Simulation summary

## Heusler Ru2TiSn in Fm-3m
r2SCAN0 results
average volume per atom: 14.9 Å^3/atom

## C15 Pt2La in No. 227
HSE results
average volume per atom: 19.9 Å^3/atom
experiment: volume = 19.58 Å³/atom (diffraction)